Computed values

- Sr2LaV2O7 (I4/mmm): DFT (r2SCAN) density 5.82 g/cm³, ΔE vs. competing phases 7 meV atom⁻¹, cohesive energy of the solid 6.22 eV atom⁻¹, DOS at the Fermi level 0.27 per eV per atom
- Rb2GaAlSn4 (I-42d), (001) surface: DFT (r2SCAN) surface energy per unit area 0.34 J m⁻²
- CaFeN (P4/mmm), temperature: 300: Boltzmann equation in r²SCAN (remark: without scattering by electrons or spins; metallic, and in good metals electrons carry most of the heat; the lattice part leaves out scattering by electrons, so may be too high) directionally averaged lattice thermal conductivity κL at 300 K from the r2SCAN phonon BTE 34.49 W/m·K, smallest principal value of the lattice thermal conductivity tensor at 300 K calculated with the r²SCAN functional 17.16 W/m·K, κph anisotropy (most conductive over least conductive direction) at T = 300 K in r2SCAN 4
- MoRhSi2 (P2_1): DFT (r2SCAN) formation enthalpy -0.52 eV atom⁻¹
- zinc-blende MgSe (F-43m): r²SCAN+rVV10 bulk modulus B0 51 GPa [measured: MgSe (Fm-3m): bulk modulus = 62.8 GPa (powder, energy-dispersive X-ray diffraction under pressure)]
- PbMgSi2O6 (C2/c): DFT (r2SCAN) net magnetic moment μ 0.00 μ_B/atom
- ZnIn6SiAs2Se9 (P3m1): r²SCAN+rVV10 lowest optical phonon frequency at Γ 21 cm⁻¹, maximum phonon frequency ω_max at Γ (with NAC) 438 cm⁻¹, largest eigenvalue of the static dielectric tensor 9.7
- ZnSb2 (P2_1/c), temperature: 300: r²SCAN+rVV10 lattice contribution to the thermal conductivity at 300 K, maximized over direction (Boltzmann equation, r2SCAN functional) 8.73 W/m·K, direction-averaged phonon thermal conductivity of the isotopically pure crystal at 300 K from the Boltzmann transport equation with r2SCAN 6.70 W/m·K, fractional four-phonon contribution to the inverse lifetime of heat-carrying phonons at 300 K from Boltzmann transport theory at the r2SCAN level 12.0 %, phonon MFP at 50% of cumulative κL at 300 K from the Boltzmann transport equation with r2SCAN 140.4 nm, BTE-calculated LTC along the a axis at 300 K using r2SCAN 5.73 W/m·K, phonon thermal conductivity along b at 300 K from r²SCAN Boltzmann transport calculations 5.64 W/m·K
- LiAlSiTe4 (I-4): DFT (r2SCAN) net magnetic moment μ 0.00 μ_B/atom
- ZrGe2N4 (R-3m): HSE06+D3 net magnetic moment μ 0.00 μ_B/atom
- ScRu4Ge4 (I4/mmm): DFT (r2SCAN) V/N 15.5 Å3/atom
- TlCuO (C2/c): r²SCAN+U, under hydrostatic pressure hydrostatic bulk modulus 16 GPa
- Co2PdTe4 (Fd-3m): DFT (r2SCAN) net magnetic moment μ 0.00 μ_B/atom
- TaMo3 (P4/mmm): DFT (r2SCAN) density 12.07 g/cm³, ΔE vs. competing phases 15 meV atom⁻¹, cohesive energy of the solid 6.34 eV atom⁻¹, DOS at the Fermi level 0.41 per eV per atom
- Ti2CN (R-3m): DFT (r2SCAN) intermediate-to-maximum principal plasma frequency ratio 1, flat-surface absorptance averaged over the solar spectrum 47 %, daylight transmittance at a film thickness of 10 nm 51 %, localized surface plasmon resonance quality factor −ε1/ε2 at 633 nm 0.00, R(633 nm) 28 %, ΔR between polarizations at 633 nm 1 points
- Ag2CdTiTe4 (I-42m), temperature: 300, bands: hse06, carriers: holes, doping: 19: strained cells' levels (r²SCAN, without spin-orbit coupling) deformation potential constant for holes 1.6 eV
- SiB2S3 (R-3m): DFT (r2SCAN) (remark: the magnetic order is undecided) maximum local moment m_max 0.04 μB, saturation magnetization 0.02 T, magnitude of the spin polarisation of the Fermi-level density of states 41 %, lowest energy among non-FM spin configurations, referenced to FM 0.0 meV per magnetic atom
- MgVSiO4 (Imma): r²SCAN+U bulk modulus B0 197 GPa
- In2GeO2N2 (Imma): r²SCAN+rVV10 elastic shear modulus 92 GPa, Young's modulus 238 GPa
- layered perovskite Sr2RuO4 (001) surface (I4/mmm): DFT (r2SCAN) work function 2.39 eV
- Cu7Al (110) surface (Fm-3m): DFT (r2SCAN) surface energy per unit area 1.80 J m⁻²
- Mg5ZrAg4In2 (P4/mmm), spin-orbit: if heavy: DFT (r2SCAN) line resistivity at 8 nm linewidth and 300 K (square cross-section, r2SCAN with any spin-orbit coupling correction) 22.0 micro-ohm cm
- BeMo2O4 (Fd-3m): r²SCAN+U density 5.82 g/cm³
- YGeSbTe4 (Pnma), temperature: 900, bands: hse06, carriers: holes, doping: 19: AMSET without the carriers' screening of phonons (r²SCAN's bands fitted to HSE06's, with spin-orbit coupling) Seebeck coefficient calculated with AMSET at 900 K and a hole concentration of 10¹⁹ cm⁻³ 266 uV/K, AMSET-calculated p-type power factor maximized over carrier concentration at 900 K 8.8 μW/(cm K²), p-type PF_max (AMSET, best axis, 900 K) 20.4 μW/(cm K²), best-to-worst-axis S²σ ratio at 900 K from AMSET, at the hole concentration that maximises the best-axis S²σ 23.9, p-type zT_max at 900 K for an assumed κ_lat 0.61